Calculated properties

Calculations on MAX-phase GaTi2N with PBEsol+DMFT at 600 K with a fixed double counting, paramagnetic yield a paramagnet's gap by DMFT of 0.0 eV, a mass enhancement by DMFT of 1.17, an electronic heat capacity coefficient γ by DMFT, per formula unit of 5.0 mJ/(mol K²), a largest instantaneous local moment along one axis by DMFT of 1.55 μB and a paramagnet's largest lasting local moment along one axis by DMFT of 0.10 μB.
With PBEsol+DMFT at 600 K with a fixed double counting, paramagnetic, we obtain for manganese monogermanide (space group P213) a paramagnet's gap by DMFT of 0.0 eV, a largest instantaneous local moment along one axis by DMFT of 2.79 μB and a paramagnet's largest lasting local moment along one axis by DMFT of 2.20 μB. In experiments on MnGe (P213), the band gap is 0 eV (a metal, no gap).
With PBEsol+DMFT at 600 K with a fixed double counting, paramagnetic, we obtain for B2 MnZn (space group Pm-3m) a paramagnet's gap by DMFT of 0.0 eV, a largest instantaneous local moment along one axis by DMFT of 3.40 μB and a paramagnet's largest lasting local moment along one axis by DMFT of 3.20 μB.
Calculations on Zn2Ni3Ca (space group Cmmm) (double counting: fixed, bands: r2scan, kelvin: 600) with r2SCAN+DMFT at 600 K with a fixed double counting, paramagnetic yield a paramagnet's gap by DMFT of 0.0 eV, a mass enhancement by DMFT of 1.27, an electronic heat capacity coefficient γ by DMFT, per formula unit of 6.5 mJ/(mol K²), a paramagnet's largest lasting local moment along one axis by DMFT of 0.05 μB and a largest instantaneous local moment along one axis by DMFT of 0.92 μB.